First-principles data

1. monoclinic In3Ga2AlN6 [Cm]: PBEsol lattice constant a 12.33 Å, b-axis length 3.332 Å, c 7.966 Å, interaxial angle β in the conventional cell 105.2 degrees
2. tetragonal Ni5Zn2Al3 [P4/mmm], substitutional Fe impurity at the Ni site (next to 8 Zn), 10% Fe doping: PBE lattice constant a 2.857 Å, c 14.90 Å, average distance from the dopant site to its 8 nearest neighbors 2.537 Å, change in average atomic volume 0.434 %
3. Re3MoO12 [P4/mmm], N substituting for O (site 4 of 4), 1 in 24: r2SCAN lattice constant a 5.331 Å, c 7.508 Å, average distance from the dopant site to its 2 nearest neighbors 1.881 Å, change in average atomic volume 0.655 %
4. δ′-niobium mononitride: PBEsol lattice constant a 2.957 Å, c 5.506 Å, ρ 8.515 g/cm³, mean nearest-neighbour (NN) spacing 2.193 Å, mean nearest-neighbour (NN) distance of nitrogen for a coordination number of 6 2.193 Å; vs expt.: a = 2.968, c = 5.548 Å (hexagonal); NbN (NaCl type, Fm-3m): density 8.4 g/cm³
5. monoclinic barium bismuth oxide [C2/m]: PBE lattice constant a 10.74 Å, b-axis length 6.215 Å, c 6.260 Å; vs expt.: a = 6.182, b = 6.136, c = 8.663 Å (monoclinic distorted perovskite, ceramic, 300 K, X-ray powder diffraction, on the paper's own axes)
6. monoclinic ZrTi5N6 [C2/m]: PBE lattice constant a 15.83 Å, b-axis length 3.051 Å, c 5.284 Å
7. tetragonal Hf6ZrInN8 [I4/mmm]: PBEsol lattice constant a 6.391 Å, c 9.039 Å
8. monoclinic BiSb3Te6 [Cm]: PBE lattice constant a 15.57 Å, b-axis length 4.308 Å, c 10.55 Å
9. Au [Fm-3m]: PBE lattice constant a 4.175 Å, ρ 17.98 g/cm³, mean nearest-neighbour (NN) spacing 2.952 Å, closest atom–atom distance 2.952 Å; vs expt.: a = 4.079 Å (fcc, 298 K, X-ray diffraction), density 19.3 g/cm³ (native gold)
10. MoReS2Te2 [Imm2], N substituting for S (next to 1 Mo and 2 Re), 12.5% N: r2SCAN lattice constant a 7.014 Å, b-axis length 7.313 Å, c 10.29 Å, average distance from the dopant site to its 3 nearest neighbors 1.996 Å, change in average atomic volume -0.794 %
11. BaSnZr2O6 [Pmm2]: r2SCAN lattice constant a 4.173 Å, b-axis length 8.358 Å, c 4.236 Å, ρ 6.007 g/cm³, mean nearest-neighbour (NN) spacing 2.158 Å, mean nearest-neighbour (NN) distance of tin for a coordination number of 4 2.357 Å
12. tetragonal GeSi5N8 [I-4], substitutional Al impurity at the Si site (site 1 of 2), 1/10 substitution: PBEsol lattice constant a 6.538 Å, c 6.571 Å, average distance from the dopant site to its 4 nearest neighbors 1.859 Å, change in average atomic volume 1.525 %
13. wurtzite silver(I) bromide, substitutional Te impurity at the Br site, 1/24 substitution: r2SCAN lattice constant a 4.427 Å, c 7.173 Å, average distance from the dopant site to its 4 nearest neighbors 2.674 Å, change in average atomic volume -0.066 %
14. rhombohedral GaAlO3 [R32]: PBE lattice constant a 4.941 Å, c 13.37 Å, ρ 5.101 g/cm³, mean nearest-neighbour (NN) spacing 1.914 Å, mean nearest-neighbour (NN) distance of gallium for a coordination number of 6 2.023 Å
15. 1T-titanium(IV) sulfide: r2SCAN+D3(BJ) lattice constant a 3.403 Å, c 5.685 Å; vs expt.: a = 3.4 Å (powder X-ray diffraction)
16. orthorhombic Mg2ScTa [Pmm2]: PBEsol lattice constant a 2.901 Å, b-axis length 5.275 Å, c 5.258 Å
17. ilmenite-type LiNbO3 [R-3], Mg substituting for Li, 1 in 8: PBEsol lattice constant a 5.191 Å, c 14.12 Å, average distance from the dopant site to its 6 nearest neighbors 2.117 Å, change in average atomic volume -0.395 %
18. Na2MoO4 [I41/amd], F substituting for O, 1 in 16: r2SCAN lattice constant a 6.397 Å, c 9.103 Å, mean nearest-neighbor distance dNN of the dopant site 2.039 Å, change in average atomic volume 0.389 %
19. trigonal WMoS3Se [P3m1], substitutional Ta impurity at the W site, 1/4 substitution: rev-vdW-DF2 lattice constant a 3.228 Å, c 12.38 Å, average distance from the dopant site to its 6 nearest neighbors 2.451 Å, change in average atomic volume 0.351 %
20. trigonal Ga2CS [P3m1], substitutional Cd impurity at the Ga site (3-fold site), +2% biaxial strain in the (0001) plane (indexed on the ordered cell), 1 in 18: PBE lattice constant a 3.607 Å, c 6.236 Å, average distance from the dopant site to its 3 nearest neighbors 2.289 Å, change in average atomic volume 0.788 %
21. rhombohedral TaW3 [R-3m]: PBE lattice constant a 9.071 Å, c 2.785 Å, ρ 18.39 g/cm³, mean nearest-neighbour (NN) spacing 2.778 Å, closest atom–atom distance 2.778 Å
22. orthorhombic In2GaAlAs4 [Pmm2], substitutional Sn impurity at the Al site, 1/4 substitution: PBE lattice constant a 4.235 Å, b-axis length 4.255 Å, c 12.03 Å, average distance from the dopant site to its 4 nearest neighbors 2.698 Å, change in average atomic volume 2.395 %
23. trigonal CdZn2Se3 [P3m1], substitutional Cu impurity at the Cd site (site 2 of 2), 1/6 substitution: r2SCAN lattice constant a 4.065 Å, c 20.29 Å, average distance from the dopant site to its 4 nearest neighbors 2.392 Å, change in average atomic volume -2.030 %
24. A15 triniobium aluminide [Pm-3n], substitutional W impurity at the Nb site, 1/24 substitution: r2SCAN lattice constant a 5.169 Å, average distance from the dopant site to its 14 nearest neighbors 2.973 Å, change in average atomic volume -0.521 %